DFT results

| Formula | Symmetry | Case | Functional | Remark | Result | experiment |
|---|---|---|---|---|---|---|
| Ce2Pt2CdPb | Cm, monoclinic | - | MACE-MPA-0 (machine-learned potential) | - | lowest zone-center optical phonon frequency (negative if imaginary) 49.51 cm-1 | - |
| ordered Ge0.125Si0.875 | R3, rhombohedral | -1% equibiaxial strain in (0001) | PBEsol | - | length of lattice vector a 9.317 Å; lattice constant c 5.782 Å; calculated density 3.086 g/cm^3; average nearest-neighbor distance 2.350 Å; shortest Si nearest-neighbour distance 2.338 Å; maximum first-shell Si–neighbour separation r_max 2.410 Å | - |
| ordered Mg0.5Zn0.5O | R-3m, rhombohedral | +1.6% equibiaxial strain in (0001) | rigid-ion Morse (force field) | without LO-TO splitting | highest optical phonon frequency at Γ 690 cm-1 | - |
| AgPt3B | P6/mmm, hexagonal | - | PET-OMat-S (machine-learned potential) | - | volume per atom 14.9 Å^3/atom | - |
| Li3CuB4C4 | P2/m, monoclinic | uniaxial [001] strain of +1.5% | PBE | - | calculated energy band gap 0.23 eV | - |
| lanthanum dititanate | Cmc21, orthorhombic | +1.2% [010]/[100] shear strain | MACE-MPA-0 (machine-learned potential) | - | strain energy Es 0.371 meV per atom; shear stress σs 0.761 GPa | - |
| NaLaZr2O6 | Imm2, orthorhombic | +1.2% equibiaxial strain in (001) | SevenNet-0 (machine-learned potential) | - | volume per atom 14.1 Å^3/atom | - |
| In6Te2Se3S | Cm, monoclinic | - | PBE+D3 | - | direction-averaged hole mass mh (harmonic mean) 0.181 m₀ | - |
| ZrPtS2Se2 | - | free-standing 2D crystal, uniaxial strain of +0.75% in the sheet plane, transverse to the shortest primitive vector | GFN1-xTB (tight binding) | - | calculated minimum direct band gap 0.753 eV | - |
| Ca2TiSnO6 | I4/m, tetragonal | - | PBE | - | conduction-band effective mass 0.60 m₀ | - |
| HfNbN2 | C2/m, monoclinic | uniaxial [100] strain of +1.2% | r2SCAN | - | average DOS within approximately ±0.2 eV of the Fermi level 0.329 states/eV per atom | - |
| zinc-blende ZnS | F-43m, cubic | - | LDA | - | G_VRH 36.92 GPa; Young's modulus (Voigt–Reuss–Hill average) 96.85 GPa; c11 115.7 GPa; c12 70.64 GPa; c44 51.41 GPa | shear modulus 31.5 GPa (295 K, Voigt-Reuss-Hill average of measured elastic constants), Young's modulus 74.5 GPa (Cleartran grade), C11 103.2 GPa (cubic, single crystal), C12 62.7 GPa (zinc blende), C44 46.3 GPa (zinc blende) |
| Fe7Ni | P4/mmm, tetragonal | +1.5% [110]/[001] shear strain | PBE | - | net magnetic moment μ 2.23 μ_B/atom | - |
| CaZnPt3O8 | R3m | - | MACE-MPA-0 (machine-learned potential) | - | bulk modulus B 120 GPa | - |
| RuFe | Pm-3m | - | SevenNet-0 (machine-learned potential) | - | volume per atom 13.1 Å^3/atom | - |
| Pb2Sn2S3Se | Pm, monoclinic | - | PBE | - | volume per atom 27.4 Å^3/atom | - |
| hexagonal copper monoselenide | - | uniaxial [0001] strain of -1% | PBEsol | - | length of lattice vector a 3.974 Å; lattice constant c 17.03 Å; calculated density 6.096 g/cm^3; average nearest-neighbor distance 2.351 Å; shortest Cu nearest-neighbour distance 2.294 Å; maximum first-shell Cu–neighbour separation r_max 2.429 Å | unstrained CuSe (klockmannite (covellite type), P63/mmc): a = 3.939, c = 17.25 Å; unstrained CuSe (klockmannite (α), P63/mmc): density 5.99 g/cm³ |
| BiSbSe2Te | - | free-standing 2D crystal, biaxially strained in plane by +0.75% | LDA | without LO-TO splitting | highest optical phonon frequency at Γ 188 cm-1 | - |
| Ga3AlO6 | Cm | at 2 GPa | SCAN | - | calculated minimum direct band gap 3.264 eV | Al0.5Ga1.5O3 (alloy, monoclinic beta, C2/m): band gap 5.15 eV (film, XPS energy loss onset) |
| sodium metasilicate | Cmc21, orthorhombic | - | GW (G0W0 from PBE) | - | calculated energy band gap 6.76 eV | - |
| ordered W0.25Mo0.75S2 | Cm, monoclinic | uniaxial [010] strain of -1% | GFN1-xTB (tight binding) | doubtful: it relaxed to a cell whose proportions differ from the given one's by over 8% | strain energy Es 0.840 meV per atom; axial stress under uniaxial loading (tensile positive) -1.582 GPa | - |
| InAuO | P-42m, tetragonal | at a pressure of 2 GPa | PBEsol | - | length of lattice vector a 4.992 Å; lattice constant c 9.204 Å; calculated density 9.492 g/cm^3; average nearest-neighbor distance 2.076 Å; shortest O nearest-neighbour distance 2.002 Å; maximum first-shell O–neighbour separation r_max 2.173 Å | - |
| CuAu-ordered Ga2PAs | P-4m2 | - | SevenNet-l3i5+D3(BJ) (machine-learned potential) | - | E_f -0.36 eV/atom | - |
| RuCo3Si8 | R-3m, rhombohedral | +1.2% equibiaxial strain in (0001) | PBEsol | - | average DOS within approximately ±0.4 eV of the Fermi level 0.380 states/eV per atom; strain energy Es 3.578 meV per atom; direction-averaged in-plane stress σip (positive for tension) 3.461 GPa | - |
| HfCl4 | P2/c | - | optB88-vdW | - | conduction-band effective mass 2.36 m₀ | - |
| β-GaS | P63/mmc | +3% biaxial strain in the (0001) plane | PET-OMAD-S+D3(BJ) (machine-learned potential) | - | lowest zone-center optical phonon frequency (negative if imaginary) 27.69 cm-1 | - |
| AlB2P3 | P-6m2, hexagonal | - | r2SCAN+D4 | - | volume per atom 16.2 Å^3/atom | - |
| Ge2SeTe | Cm | +1% biaxial strain in the (010) plane | PBE0@PBE | - | calculated minimum direct band gap 1.561 eV | - |
| fluorite TiO2 | Fm-3m | - | PBEsol | - | calculated density 4.855 g/cm^3; average nearest-neighbor distance 2.070 Å; length of lattice vector a 4.781 Å; min. NN distance for Ti 2.070 Å | TiO2 (rutile, P42/mnm): density 4.17 g/cm³ (given as specific gravity) |
| zinc-blende AlAs | F-43m | +1.5% shear strain between [001] and [110] | PBE | - | direction-averaged hole mass mh (harmonic mean) 0.240 m₀; strain energy Es 0.846 meV per atom; shear stress σs 0.768 GPa | - |
| CaAgGe | P-62m, hexagonal | +1% equibiaxial strain in (0001) | SevenNet-l3i5 (machine-learned potential) | - | volume per atom 22.2 Å^3/atom | - |
| Ga7N3As3P | R3m | - | MACE-MPA-0 (machine-learned potential) | - | G_VRH 32.82 GPa; Young's modulus (Voigt–Reuss–Hill average) 85.98 GPa; c11 115.8 GPa; c12 53.41 GPa; c13 49.10 GPa; c33 146.6 GPa | - |